Task: estimate the r2SCAN result for AcBeAlO4 in I-4.
Answer: formation enthalpy -3.3 eV atom⁻¹

Q: What does r²SCAN shifted to the HSE06 gap give for La$_5$AgS$_8$ in I-4, #82?
A: The zero-frequency electronic refractive index is 2.65, the optical dielectric constant is 7.05, the optical constant n at 589 nm is 2.86, the long-wavelength birefringence is 0.009, the Δn(589 nm) is 0.025 and the energy at which direct absorption first reaches 1 per micrometre is 2.86 eV.

Task: estimate the r²SCAN + SOC result for Fr2MnS2 in Ibam.
Answer: magnetocrystalline anisotropy K 0.037 MJ/m³ and anisotropy energy E$_{ani}$ 0.039 meV per magnetic atom

Q: What does r2SCAN give for Li$_2$CaTa$_2$O$_7$ in I4/mmm, #139?
A: The cohesive energy with SOC is 6.36 eV atom⁻¹.

Q: What does r2SCAN give for Nb$_5$S$_4$ in I4/m, #87?
A: The DOS(E$_F$) is 0.53 per eV per atom.

Q: What does r²SCAN+rVV10 give for RaCuCmS$_3$ in Cmcm, #63?
A: The magnitude of the Cm spin magnetic moment with spin-orbit coupling is 6.45 μ_B.

Task: estimate the r²SCAN+rVV10 result for C12H17OP in P21.
Answer: formation enthalpy -0.2 eV atom⁻¹

Q: What does r2SCAN give for Sr$_2$Ir$_7$In$_{12}$ in P-6, #174?
A: The mean Sr Bader volume is 19.2 Å3, the mean Ir Bader volume is 25.9 Å3 and the mean In Bader volume is 18.6 Å3.

Q: What does r2SCAN give for Ca3ScAl8 in P3m1?
A: The ρλ product along the least favorable axis is 16.9 ×10⁻¹⁶ Ω m².

Q: What does r²SCAN+rVV10 give for RbCdAs in P6$_3$/mmc, #194?
A: The shortest Cd–As bond length is 2.62 Å and the shortest Rb–Cd bond length is 3.72 Å.

Q: What does r2SCAN give for Sc$_8$P$_3$OS$_4$ in R-3m, #166?
A: The real part ε$_1$ of the complex permittivity for 633 nm light is 0.84 and the imaginary relative permittivity (2nk) at 633 nm is 2.9.

Task: estimate the r2SCAN result for Li$_7$NbN$_4$ in P4$_2$/nmc, #137.
Answer: shortest Nb–N bond length 1.96 Å and shortest Li–N bond length 2.10 Å

Task: estimate the r²SCAN + SOC result for Na4Ag2SbP in Amm2.
Answer: spin-splitting energy ΔE (VB) 0.00 meV, SOC-induced conduction-band spin splitting 15 meV and conduction band spin splitting parameter α$_c$ 0.27 eV Å

Task: estimate the r2SCAN result for Nb$_{12}$VSn$_3$ in Pmmm, #47.
Answer: magnetization M 0.0 Bohr magnetons per atom

Task: estimate the r2SCAN result for ErTiSi in P4/nmm, #129.
Answer: net magnetic moment excluding 4f moments 0.48 μB per formula unit, magnetization excluding 4f moments 0.093 T and percent spin polarization at the Fermi level excluding 4f moments -29

Q: What does r2SCAN give for Ca$_3$Ni$_3$Ga in Cmcm, #63?
A: The mean atoms-in-molecules (AIM) charge on Ca is 1.27 e, the mean atoms-in-molecules (AIM) charge on Ni is -1.10 e and the mean atoms-in-molecules (AIM) charge on Ga is -0.51 e.

Q: What does r2SCAN give for TaNiIr in P63/mmc?
A: The interband ε$_2$ at 3 eV is 25 and the interband ε$_2$ at 5 eV is 13.

Q: What does r2SCAN give for Zr4PdAg in Cmmm?
A: The interband ε$_2$ at 0.5 eV is 39, the interband ε$_2$ at 0.75 eV is 54, the interband ε$_2$ at 1 eV is 37, the interband ε$_2$ at 1.25 eV is 31, the interband ε$_2$ at 1.5 eV is 32 and the interband ε$_2$ at 2 eV is 29.

Task: estimate the r2SCAN result for CaAg$_6$Al$_6$ in Immm, #71.
Answer: interband ε$_2$ at 3 eV 11 and interband ε$_2$ at 5 eV 4.1

Task: estimate the r2SCAN result for Mn$_2$Ga$_5$ in P4/mbm, #127.
Answer: unscreened intraband plasma energy 3.56 eV, minimum unscreened plasma energy over polarizations 3.33 eV, energy of the lowest-lying plasmon 15.46 eV, plasmonic figure of merit −ε′/ε″ at 633 nm 0.22, solar energy absorption of an opaque layer 38 % and T$_{vis}$ of a 10 nm film 21 %

Task: estimate the r2SCAN result for La$_3$Ag$_9$Al$_2$ in Immm, #71.
Answer: mean La Bader volume 23.3 Å3, mean Ag Bader volume 22.7 Å3 and mean Al Bader volume 15.3 Å3

Q: What does r2SCAN give for In8Ga6Sn in R-3?
A: The unscreened intraband plasma energy is 5.79 eV, the minimum unscreened plasma energy over polarizations is 5.53 eV, the energy of the lowest-lying plasmon is 11.99 eV, the plasmonic figure of merit −ε′/ε″ at 633 nm is 1.6, the solar energy absorption of an opaque layer is 15 % and the T$_{vis}$ of a 10 nm film is 12 %.

Task: estimate the r2SCAN result for Mg5Cu in P4/mmm.
Answer: real part ε$_1$ of the complex permittivity for 633 nm light -31 and imaginary relative permittivity (2nk) at 633 nm 12

Task: estimate the r²SCAN+rVV10 result for C$_7$H$_4$Cl$_2$N$_4$ in P2$_1$/c, #14.
Answer: formation enthalpy 0.1 eV atom⁻¹

Task: estimate the r2SCAN result for La2Co2SnC in Immm (remark: metallic, and in good metals electrons carry most of the heat).
Answer: bulk-to-shear modulus ratio 2.85, longitudinal acoustic velocity 4.22 km s⁻¹, shear-wave speed c$_s$ 2.06 km s⁻¹, v$_m$ 2.32 km s⁻¹, Debye characteristic temperature 253 K and κ$_{min}$ 0.63 W/(m·K)

Q: What does r2SCAN give for Nb2AuAl3 in P63/mmc?
A: The formation enthalpy is -0.5 eV atom⁻¹.

Task: estimate the r2SCAN result for MgZn$_4$Ga in F-43m, #216.
Answer: optical reflectivity R at 450 nm 85 %, optical reflectivity R at 550 nm 86 %, optical reflectivity R at 633 nm 88 % and optical reflectivity R at 650 nm 88 %

Task: estimate the r2SCAN result for Sr$_2$CaPd$_2$Pt$_7$ in R-3m, #166.
Answer: mean Sr Bader volume 16.2 Å3, mean Ca Bader volume 13.9 Å3, mean Pd Bader volume 17.9 Å3 and mean Pt Bader volume 20.8 Å3

Task: estimate the r2SCAN result for LaAg2Al2 in P4/nmm.
Answer: V$_{zz}$(La) 5.48 ×10²¹ V/m², η of the EFG at La 0.00, La quadrupolar coupling constant C$_Q$ (absolute value) 27.3 MHz and position of the highest-frequency peak in the lanthanum NQR spectrum 5.84 MHz

Q: What does r2SCAN give for B2 PdBe in Pm-3m, #221?
A: The atomic volume is 11 Å3/atom.
Experiment gives it a volume of 11.13 Å³/atom (diffraction).

Task: estimate the r²SCAN+U shifted to the HSE06 gap result for Na$_3$Ga$_3$VO$_8$ in C2/m, #12.
Answer: refractive index n for 589 nm light polarised almost normal to the a–b plane 1.78, n$_b$(589 nm) 1.92 and refractive index n at 8° from [100] (λ = 589 nm) 1.98

Q: What does r2SCAN give for Ca$_2$Ir$_2$Ge$_2$C in C2/m, #12?
A: The formation enthalpy is -0.6 eV atom⁻¹.